Calculated properties

formula	space group	case	theory	remark	magnetic moment [Bohr magnetons per atom]	measured
tetragonal Ba2HfMnO6	#123	-	GGA-PBE	not the ground state	0.30	-
GdCo9In4	I4/mcm	-	PBE+U	-	0.28	-
tetragonal Mn4AuZn3	#123	uniaxially strained by +1% along [100], zero transverse strain	GGA-PBE	-	1.75	-
orthorhombic Ta6Cr3Co3C2	#44	-	GGA-PBE	-	0.00	-
tetragonal Ni3Fe	#139	-	r²SCAN	-	1.24	Ni3Fe (Cu3Au type, Pm-3m): saturation moment per atom = 1.2 μB (ordered, approximate)
fcc iron	#225	-	GGA-PBEsol	not the ground state	0.45	Fe (fcc, Fm-3m): saturation moment per atom = 2.5 μB (film, metastable fcc, epitaxial, high-spin, lattice constant 3.65 A)
rhombohedral Fe3TeO6	#148	-	r²SCAN	-	0.00	-
tetragonal BFN (Ba2FeNbO6)	#123	ε_biax = +1.6% in the (110) plane, all other strains zero	AM05	-	0.42	-
orthorhombic FeCo2Pt	#47	-	AM05	-	1.53	-
tetragonal neodymium cuprate (Nd2CuO4)	#139	(001) biaxial strain, ε = +0.75%	GGA-PBEsol	-	0.80	-
tetragonal Sr2TiCoO6	#123	-	TPSS	-	0.12	-
Co	Fm-3m	-	DFT-LDA	-	1.59	net moment = 1.75 μB/atom (extrapolated to 0 K, by extrapolation from cubic alloys)
hexagonal Mn2CoCuGe2	#187	-	GGA-PBEsol	-	0.87	-
rhombohedral LaFeS3	#160	-	GGA-PBE	-	0.00	-
MnO	Pmc21	-	r2SCAN0	-	0.00	-
tetragonal Fe2Ni	#139	pressure: 3 GPa	GGA-PBE	-	1.86	-